Computed values

[HSE06@PBE] cesium chloride (P63/mmc): calculated smallest direct gap = 5.746 eV; vs expt.: CsCl (Pm-3m): band gap 8.3 eV
[PBE] PbZn3SeSTe2 (Cm): bulk modulus = 36 GPa
[PBE+D3(BJ)] InGa3Te2Se2 (P3m1) (remark: without LO-TO splitting): top optical phonon = 281 cm-1
[PBEsol] SnSi6C3 (Cm), +5.4% shear strain between [100] and [010]: calculated band gap = 0.00 eV
[r2SCAN] CoPt2Ni2Si4 (P3m1), ε_[0001] = +1%, uniaxial: density of states within about 0.2 eV of the Fermi level = 0.456 states/eV per atom
[PBEsol] Li4Zn2SiGeO8 (Pm): mean distance from the Zn site to its 4 nearest neighbours = 1.971 Å
[MACE-MPA-0 (machine-learned potential)] SiGe (P63/mmc): shear modulus (Hill average) = 21.51 GPa, Young's modulus (Hill average) = 59.00 GPa, energy relative to the Cm structure = 341.0 meV/atom
[r2SCAN+D3(BJ)] In2SeS (Pnma): energy of formation = -0.70 eV/atom
[SevenNet-0 (machine-learned potential)] Pt8Bi2Te (P4/mmm): energy of formation = -0.03 eV/atom
[PBE+D3(BJ)] WMo2SnTe8, 2D sheet, uniaxially strained in-plane by +0.75%, normal to a shortest lattice vector: transverse strain in the plane = -0.144 %
[PBEsol] Li2SbNbO6 (P4/m): mean electron mass = 0.35 m_e
[HSE06@PBE] cubic barium chloride (Fm-3m), ε_[001] = -0.75%, uniaxial: calculated band gap = 6.72 eV
[PET-MAD-S 1.6 (machine-learned potential)] ScGa2AlN4 (Cm): volume = 11.9 Å³/atom
[PET-OMat-S (machine-learned potential)] YHg (R-3m): shear modulus (Hill average) = 22.52 GPa, Young's modulus (Hill average) = 59.36 GPa, energy relative to the CsCl type structure = 134.7 meV/atom, Poisson's ratio (Hill average) = 0.318, longitudinal speed of sound in a polycrystal = 3.141 km/s, transverse speed of sound in a polycrystal = 1.623 km/s
[PBE] Mo2Fe (Fmmm), ε_[001] = +3%, uniaxial (remark: doubtful): density of states within about 0.2 eV of the Fermi level = 0.692 states/eV per atom, mean Fermi velocity = 5.254 10⁵ m/s, energy relative to the unstrained cell = 8.976 meV/atom
[PET-OMat-S (machine-learned potential)] CoNiSi4 (P4/mmm), -2% uniaxial strain along [001]: energy relative to the unstrained cell = 1.496 meV/atom, uniaxial stress, positive in tension = -1.952 GPa
[PBE+D3(BJ)] Ga4TeSeS2 (P3m1), under biaxial strain of -2.4% in the (0001) plane: strain normal to the (0001) plane = 1.559 %
[PBEsol] Ru2Ni (P4/nmm), +1% biaxial strain in the (100) plane: calculated band gap = 0.00 eV
[r2SCAN] AuPdSn2 (P3m1): density of states within about 0.4 eV of the Fermi level = 0.360 states/eV per atom
[PBE] TaV2MoCN3 (P3m1), under biaxial strain of -1.2% in the (0001) plane: strain normal to the (0001) plane = 0.501 %
[PBEsol] In2GeSiO7 (Cm), under biaxial strain of -2.25% in the (001) plane: mean electron mass = 0.30 m_e
[MACE-MPA-0 (machine-learned potential)] Ti3MoAl8 (Imm2): volume = 15.6 Å³/atom
[GFN1-xTB (tight binding)] In2GaAlN4 (Cm), +0.75% uniaxial strain along [100]: volume = 14.8 Å³/atom
[HSE06] Ba2PbHfO6 (P4/mmm): calculated band gap = 2.51 eV